{"formula": "BaSb₂O₆", "sg": "P3̄1m", "xc": "HSE06 hybrid DFT", "calculated density [g cm⁻³]": 5.571, "⟨d_NN⟩ [Å]": 2.074, "unit cell dimension a [Å]": 5.319, "cell length c [Å]": 5.802, "average bond length from Sb to its 6 closest atoms [Å]": 1.994, "experiment": "a = 5.3, c = 5.75 Å (PbSb2O6 type)"}
{"formula": "Ca₂MgAsBi", "sg": "Cmc2₁", "xc": "HSE06 hybrid DFT", "calculated density [g cm⁻³]": 4.477, "⟨d_NN⟩ [Å]": 2.838, "unit cell dimension a [Å]": 4.452, "b lattice parameter [Å]": 16.64, "cell length c [Å]": 7.776, "average bond length from Bi to its 8 closest atoms [Å]": 3.213}
{"formula": "Ir₂Sc₁₂TeSe₃", "sg": "P6̄", "xc": "r2SCAN meta-GGA", "calculated density [g cm⁻³]": 5.743, "⟨d_NN⟩ [Å]": 2.803, "unit cell dimension a [Å]": 7.548, "cell length c [Å]": 7.549, "average bond length from Te to its 9 closest atoms [Å]": 3.008, "average bond length from Se to its 9 closest atoms [Å]": 2.940}
{"formula": "In₄AlAs₂Sb₃", "sg": "Cm", "xc": "r2SCAN meta-GGA", "calculated density [g cm⁻³]": 5.330, "⟨d_NN⟩ [Å]": 2.639, "unit cell dimension a [Å]": 14.73, "b lattice parameter [Å]": 4.461, "cell length c [Å]": 10.90, "β (conventional cell) [°]": 119.5}
{"formula": "IrP2", "sg": "P21/c", "xc": "HSE06 hybrid DFT", "calculated density [g cm⁻³]": 9.362, "⟨d_NN⟩ [Å]": 2.244, "unit cell dimension a [Å]": 5.735, "b lattice parameter [Å]": 5.785, "cell length c [Å]": 5.841, "β (conventional cell) [°]": 111.5, "experiment": "density = 9.33 g/cm³ (arsenopyrite, 298 K), a = 5.74, b = 5.79, c = 5.85 Å (powder, on the paper's own axes)"}
{"formula": "Hf₂TeSe₇", "sg": "Pm", "xc": "r2SCAN meta-GGA", "calculated density [g cm⁻³]": 6.688, "⟨d_NN⟩ [Å]": 2.576, "unit cell dimension a [Å]": 5.974, "b lattice parameter [Å]": 6.974, "cell length c [Å]": 6.184, "β (conventional cell) [°]": 91.44}
{"formula": "copper tantalum vanadium oxide CuTaVO₆", "sg": "P1", "xc": "GGA-PBEsol", "remark": "not the ground state; doubtful: the cells may differ in a second way, such as a distortion that only some of them made, so their differences needn't come from the stated change", "calculated density [g cm⁻³]": 6.260}
{"formula": "Ga₄InP₃NSb", "sg": "Cm", "xc": "r2SCAN meta-GGA", "calculated density [g cm⁻³]": 5.042, "⟨d_NN⟩ [Å]": 2.260, "unit cell dimension a [Å]": 20.42, "b lattice parameter [Å]": 3.791, "cell length c [Å]": 5.486, "β (conventional cell) [°]": 105.1}